| crystal | symmetry | system | expt. | functional | remark | result |
|---|---|---|---|---|---|---|
| Ta3VO10 | Pm | +1% uniaxial strain along [100] | - | PBE | - | energy relative to the unstrained cell 0.722 meV/atom; uniaxial stress, positive in tension 1.895 GPa |
| CaPb₂V₂O₇ | Cmc2₁ | - | - | PBE+U | - | volume 14 Å³/atom |
| LaNbO4 | I41/a | +1.5% biaxial strain in the (001) plane, other dimensions held | - | PBE | - | energy relative to the unstrained cell 5.056 meV/atom; mean in-plane stress, positive in tension 3.954 GPa |
| Hf3ZrO8 | P-42m | +0.5% uniaxial strain along [001] | - | PET-MAD-S 1.6 (machine-learned potential) | - | energy relative to the unstrained cell 0.280 meV/atom; uniaxial stress, positive in tension 1.534 GPa |
| LaAgAl₃ | I4mm | same cell size and shape as LaCuAl₃ | - | PET-MAD-S 1.6 (machine-learned potential) | - | lowest optical phonon at the zone centre (negative if imaginary) 90.25 cm⁻¹ |
| CdGa2S4 | Fd-3m | +2.4% uniaxial strain along [001] | unstrained CdGa2S4 (I-4): volume = 22.37 Å³/atom (diffraction) | r2SCAN | - | volume 20 Å³/atom |
| TaMoC₂ | Pmm2 | - | - | r2SCAN | - | theoretical band gap 0.0 eV |
| Tl₉Sb₂AsS₉ | P3m1 | (112̄0) in-plane biaxial strain of +3% | - | PBE | - | strain normal to the (11-20) plane -1.684 % |
| LaRu₂BiO₆ | R32 | - | - | PBEsol | - | magnetic moment 0.2 μB/atom |
| KYSi₂O₆ | P4/mmm | under 4 GPa | - | PET-OMat-S (machine-learned potential) | - | shear modulus (Hill average) 155.0 GPa; Young's modulus (Hill average) 379.4 GPa; elastic constant C11 349.0 GPa; elastic constant C12 156.2 GPa; elastic constant C13 169.7 GPa; elastic constant C33 376.7 GPa |
| 4H-SiC | - | (0001) in-plane biaxial strain of -2.4% | unstrained SiC (4H, P63mc): band gap = 3.26 eV (300 K) | PBEsol | - | theoretical band gap 1.9 eV |
| Y₄P₂S₃ | P6̄m2 | - | - | HSEsol | doubtful: the step to a band edge, which was taken from another method's bands, may not hold here | theoretical band gap 0.0 eV |
| Ga3AlO6 | R3 | - | Al0.5Ga1.5O3 (alloy, monoclinic beta, C2/m): band gap = 5.15 eV (film, XPS energy loss onset) | GW (G0W0@PBE) | - | theoretical band gap 4.9 eV |
| Ga₄PAsSb₂ | Pm | +1.2% [100] uniaxial strain | - | r2SCAN | - | volume 25 Å³/atom |
| zinc-blende CdTe | F-43m | - | volume = 34.01 Å³/atom (diffraction) | PBE | - | volume 36 Å³/atom |
| TiSe₂ | - | freestanding sheet, same cell size and shape as TiS₂ | - | HSEsol | - | theoretical band gap 0.7 eV |
| In₂GaP₃ | Cmc2₁ | - | - | PET-OMat-S+D3(BJ) (machine-learned potential) | - | bulk modulus 70 GPa |
| Hf₂CSi | Pmm2 | - | - | PET-MAD-S 1.6 (machine-learned potential) | without LO-TO splitting | highest zone-center phonon 422 cm-1 |
| CrCoAs₂ | Pmc2₁ | - | - | PBEsol | - | density 7.997 g/cm³; mean distance to the nearest neighbour 2.341 Å; lattice constant a 3.370 Å; lattice constant b 5.956 Å; lattice constant c 5.395 Å; mean distance from the Co site to its 6 nearest neighbours 2.393 Å |
| TiSn₃S₄Se₄ | - | freestanding sheet | - | PBE | - | mean distance to the nearest neighbour 2.591 Å; height between the outermost atoms 3.302 Å; lattice constant a 3.707 Å; lattice constant b 12.99 Å; mean distance from the Ti site to its 6 nearest neighbours 2.546 Å |
| W3MoO12 | I4mm | +1.6% uniaxial strain along [001] | - | PBEsol | doubtful | electron effective mass 0.23 m_e |
| rock-salt LaAs | Fm-3m | -1.2% biaxial strain in the (001) plane | - | PBE+D3(BJ) | - | lowest optical phonon at the zone centre (negative if imaginary) 129.9 cm⁻¹ |
| MgZnCl₄ | P2/m | - | - | PBEsol+D3 | doubtful | hole mass (harmonic mean over directions) 2.198 m_e |
| SnSSe | Cm | (001) in-plane biaxial strain of -0.8% | - | PBE+D3(BJ) | - | energy relative to the unstrained cell 1.290 meV/atom; mean in-plane stress, positive in tension -1.064 GPa |
| YAlO3 | R-3c | - | - | RPBE | - | theoretical smallest direct gap 5.046 eV |
| NiGe₂ | Cmce | (001) in-plane biaxial strain of -2% | - | r2SCAN | - | volume 14 Å³/atom |
| δ-ZrH₂ | Fm3̄m | - | ZrH2 (fct, I4/mmm): density = 5.61 g/cm³ | PBEsol | - | density 5.729 g/cm³; mean distance to the nearest neighbour 2.063 Å; lattice constant a 4.764 Å; mean distance from the Zr site to its 8 nearest neighbours 2.063 Å |
| zinc-blende ZnS | F-43m | -3.6% biaxial strain in the (001) plane | - | LDA | - | lowest optical phonon at the zone centre (negative if imaginary) 304.5 cm⁻¹ |
| Hf3ZrS7Se | Cm | +1.2% uniaxial strain along [010] | - | PBE+D3(BJ) | - | longest distance from Zr to its first shell of neighbours 2.687 Å; mean transverse strain -0.210 % |
| ZrPbSe₄ | P3̄m1 | - | - | PBE | - | density of states within about 0.4 eV of the Fermi level 0.400 states/eV per atom |
| In₇AlAs₈ | P4̄2m | - | - | r2SCAN | - | density 5.360 g/cm³; mean distance to the nearest neighbour 2.588 Å; lattice constant a 6.051 Å; lattice constant c 12.10 Å; mean distance from the As site to its first shell of neighbours 2.606 Å |
| RbPb2O6I | Fm-3m | - | - | MACE-MPA-0 (machine-learned potential) | - | lowest optical phonon at the zone centre (negative if imaginary) -233.6 cm⁻¹ |